## ZrZnGa$_2$ (P4/mmm)
BEEF-vdW results
remark: without LO-TO splitting
highest phonon wavenumber at q = 0 (without LO–TO splitting): 232 cm-1

## Ag$_2$HgGeSe$_4$ (I$\bar{4}$2m)
HSE06 results
calculated E$_g$: 0.64 eV

## InAl$_3$N$_3$P (P3m1)
HSE06 results
volume: 13.8 Å³/atom

## CuMn$_2$InTe$_4$ (I$\bar{4}$2m)
PBEsol+DMFT results
maximum PM-phase persistent d-shell moment: 4.811 μB
largest instantaneous d-shell magnetic moment: 4.832 μB

## LaMg4Ge3 (P4/mmm), on the lattice of SrMg4Ge3
r2SCAN results
avg. NN distance r$_{NN}$: 2.769 angstrom
⟨d⟩ from the La site to its 16 NNs: 3.516 angstrom

## HfTi2Te6 (P-31m), -3% biaxial strain in the (0001) plane, other dimensions held
r²SCAN+rVV10 results
DOS near E$_F$ (about ±0.2 eV): 0.410 states/eV per atom
mean in-plane stress (negative in compression): -3.448 GPa

## Be$_4$SO$_3$ (P$\bar{4}$3m)
HSE06 results
remark: doubtful
hole effective mass (harmonic mean over directions): 0.658 m_e

## ScFClI (R3m)
r²SCAN+D3(BJ) results
Voigt–Reuss–Hill shear modulus: 14.34 GPa
polycrystalline Young's modulus (Hill): 37.73 GPa
single-crystal elastic constant C11: 101.2 GPa
single-crystal elastic constant C12: 59.77 GPa
single-crystal elastic constant C13: 8.31 GPa

## Ba$_3$SSe$_2$ (C2/c)
TASK results
calculated minimum direct band gap: 3.531 eV

## Sn$_3$Se$_2$Te (C2/c)
PET-MAD-S 1.6 (machine-learned potential) results
volume: 29.2 Å³/atom

## ordered CrTe$_{0.75}$Se$_{1.25}$ (R3)
LDA+SOC results
DOS near E$_F$ (about ±0.4 eV): 0.618 states/eV per atom
maximum atom-resolved spin moment: 2.719 μB
largest absolute orbital contribution to an atom's magnetic moment: 0.005 μB

## CoPdNi$_4$ (P2/m)
LDA results
DOS near E$_F$ (about ±0.4 eV): 1.517 states/eV per atom
spin polarisation near the Fermi level: -64.06 %
maximum atom-resolved spin moment: 1.757 μB

## YGe$_2$TaO$_8$ (I$\bar{4}$m2)
PBEsol results
static ε$_r$: 14.8

## ordered Hf$_{0.25}$Zr$_{0.5}$Ti$_{0.25}$O$_2$ (I$\bar{4}$2m), -1% (001) biaxial strain
r2SCAN results
remark: without LO-TO splitting
highest phonon wavenumber at q = 0 (without LO–TO splitting): 766 cm-1

## Ta2V5 (I4/mmm), on the lattice of Ta2Nb5
PBEsol results
remark: without LO-TO splitting
highest phonon wavenumber at q = 0 (without LO–TO splitting): 172 cm-1

## WRe$_2$S$_5$Te (P3m1)
rVV10 results
volume: 19.5 Å³/atom

## ScRhCuMg (F-43m)
PET-OMAD-S (machine-learned potential) results
formation enthalpy: -0.48 eV atom⁻¹

## MoIr$_2$ (Cmcm)
HSE06 results
formation enthalpy: -0.37 eV atom⁻¹

## SrMgAg$_2$Si$_2$ (P$\bar{3}$m1)
BLYP+SOC results
remark: doubtful: it includes the strain energy of another functional's geometry
formation enthalpy: -0.17 eV atom⁻¹

## MgYSn$_2$ (I4/mmm)
MS-PBEl results
calculated E$_g$: 0.00 eV

## WAl$_2$ (Cmcm), at 6 gigapascals
optB86b-vdW results
DOS near E$_F$ (about ±0.2 eV): 0.262 states/eV per atom

## ordered Ba$_{0.5}$Sr$_{0.5}$GeO$_3$ (Fm$\bar{3}$m)
PBEsol results
volume: 11.5 Å³/atom

## CoAl$_2$ (P$\bar{6}$2m)
PET-OMat-S (machine-learned potential) results
remark: without LO-TO splitting
highest phonon wavenumber at q = 0 (without LO–TO splitting): 400 cm-1

## ordered Ga$_{0.8}$Al$_{0.2}$N (I$\bar{4}$)
PBEsol results
volume: 11.2 Å³/atom

## K$_2$Mg$_2$Si$_2$O$_7$ (P$\bar{3}$1m)
SCAN results
calculated minimum direct band gap: 6.111 eV

## ZnC$_4$H$_4$Se$_3$S (P1)
DD-PBE0 results
calculated E$_g$: 3.53 eV

## AgCNS (Pnnm), +1.5% biaxial strain in (001), no Poisson relaxation
DD-RSH-CAM results
calculated E$_g$: 4.97 eV
lab value: AgCNS (C2/c): band gap = 3.4 eV (powder, nanostructure, diffuse reflectance)

## Sr$_2$InSi (Amm2)
PBEsol results
ν (Hill average): 0.220
longitudinal wave velocity of the polycrystalline aggregate: 4.110 km/s
transverse wave speed c$_T$ in a polycrystalline solid: 2.463 km/s
elastic Debye temperature θ$_D$: 258.5 K

## CdZn$_2$Se$_3$ (P3m1), at 1.5 gigapascals
PET-OMAD-S (machine-learned potential) results
softest optical mode frequency at q = 0 (negative if unstable): 35.47 cm-1

## ordered CuAl$_{1.5}$Ga$_{0.5}$O$_4$ (R$\bar{3}$m)
PBEsol+DMFT results
maximum PM-phase persistent d-shell moment: 0.948 μB
largest instantaneous d-shell magnetic moment: 0.976 μB

## Sc$_3$As$_2$S (Immm), -3% biaxial strain in (100), no Poisson relaxation
r2SCAN results
remark: without LO-TO splitting
highest phonon wavenumber at q = 0 (without LO–TO splitting): 322 cm-1

## silver iodide (Cmme)
optB88-vdW results
remark: doubtful: it relaxed to a cell whose proportions differ from the given one's by over 8%
softest optical mode frequency at q = 0 (negative if unstable): -31.73 cm-1